Calculated properties

At the DFT-PBEsol level, a neutral In vacancy in In4N2PAs (space group P-42m, no. 111) (calculated in a cell of 32 atoms) shows a theoretical gap between the highest occupied and lowest unoccupied levels of 0.000 eV.
At the HSEsol level, triclinic CuWO4 (space group P-1, no. 2) (remark: not the ground state) shows a theoretical gap between the highest occupied and lowest unoccupied levels of 2.758 eV and a highest spin moment of any atom of 0.773 μ_B. Experimentally, it has an ordered moment of 0.67 μB (for Cu).